Simulation summary

hexagonal AlCe3 by r²SCAN+D4 (remark: in its own antiferromagnetic order) -> magnetic moment 0.0 μB per atom
orthorhombic perovskite FeTbO3 by HSE06 -> static dielectric constant 26; vs experiment: static permittivity = 21.7 (orthorhombic perovskite, single crystal, along c, 300 K, infrared reflectivity fit)
Ca4GdO10B3 (Cm, #8) by BEEF-vdW -> isotropic shear modulus 41.8 GPa, isotropic Young's modulus 109 GPa, isotropic Poisson's ratio 0.304, elastic constant C11 156 GPa, elastic constant C12 57.5 GPa, elastic constant C13 70.0 GPa
Ca12Al14O33 (I-4), on the r2SCAN structure by HISS -> calculated band gap 3.8 eV; vs experiment: Ca12Al14O33 (I-43d): optical gap = 5.0 eV (approximate value, undoped insulating)
jacobsite (Fe2MnO4) by PBE+D3 (remark: D3 may have made this false) -> volume 11 Å³ per atom; vs experiment: volume = 10.96 Å³/atom (diffraction)
Ti5Ge3 (P6_3/mcm, #193) by r2SCAN -> lattice constant a 7.550 Å, lattice constant c 5.194 Å; vs experiment: a = 7.556, c = 5.223 Å (polycrystal, powder XRD)
RbClO3 (R3m, #160) by optB88-vdW (remark: without LO-TO splitting) -> highest zone-center phonon 861 cm⁻¹
C15 Laves phase Ir2Ce by rev-vdW-DF2 -> formation energy -0.8 eV per atom